Simulation summary

Zr2FeCu3 (R-3m) by PET-OMat-S (machine-learned potential) => cell volume per atom 14.8 Å3/atom
CuPt-ordered In0.5Ga0.5P (R3m, no. 160) by PBEsol => cell volume per atom 22.7 Å3/atom
monoclinic ordered CdS0.25Se0.5Te0.25 (Pm, no. 6), +2.25% biaxial strain in (010), no Poisson relaxation by PBEsol => average in-plane stress (tensile positive) 2.304 GPa
L10 FePd, FM state by SCAN => net magnetization 1.72 Bohr magnetons per atom [expt.: FePd (alloy, Fm-3m): saturation moment per atom = 1.685 μB (magnetic induction)]
W3MoS6Te2 (Pm) by r2SCAN+D3(BJ) => calculated energy band gap 0.74 eV
trigonal ordered AlAs0.5Sb0.5 (P3m1, no. 156) by GW (G₀W₀@PBE) => calculated energy band gap 1.26 eV
orthorhombic TaW (Cmmm, no. 65), -3% uniaxial strain parallel to [100] by PBEsol => largest W–ligand distance in the first coordination shell 2.781 Å, mean lateral strain ε_lat 1.042 %
tetragonal GeBiSbSe4 (I-4m2, no. 119), 3 GPa by LDA => cell volume per atom 24.7 Å3/atom
rhombohedral ordered NaTa0.5Nb0.5O3 (R3, no. 146), (0001) plane strained biaxially by -1% by MACE-MPA-0 (machine-learned potential) => cell volume per atom 12.2 Å3/atom
monoclinic BaAl2ZrO6 (P2_1/m, no. 11), 6 GPa by PBEsol => me* 0.63 m0
tetragonal ordered Mg0.5Cd0.5O (P4/mmm, no. 123) by PBE => E_f -1.73 eV atom⁻¹
3C-SiC, (001) plane strained biaxially by -2% by SCAN (remark: without LO-TO splitting) => highest-frequency Γ mode without LO–TO splitting 820 cm-1 [expt.: unstrained SiC (3C (zinc blende), F-43m): highest zone-centre phonon = 797.5 cm⁻¹ (292 K, FTIR reflectance)]
trigonal Ga3B3N5P (P3m1, no. 156) by rev-vdW-DF2 => cell volume per atom 9.9 Å3/atom
R8 Ge (R-3), +2% biaxial strain in the (0001) plane by PBEsol (remark: doubtful) => density of states N(E) averaged over approximately EF ± 0.2 eV 0.158 states/eV per atom
monoclinic ordered WSi0.5Ge0.5O4 (Pm, no. 6) by SevenNet-l3i5+D3(BJ) (machine-learned potential) (remark: doubtful: it relaxed to a cell whose proportions differ from the given one's by over 8%) => compression modulus 244 GPa
MnHgSSe (P3m1) by PBEsol => unit-cell parameter a 4.146 Å, cell parameter along the c axis 6.705 Å, ρ 6.099 g/cm^3, average nearest-neighbor distance ⟨dNN⟩ 2.445 Å, shortest bond length from S to its first coordination sphere 2.347 Å, largest S–ligand distance in the first coordination shell 2.561 Å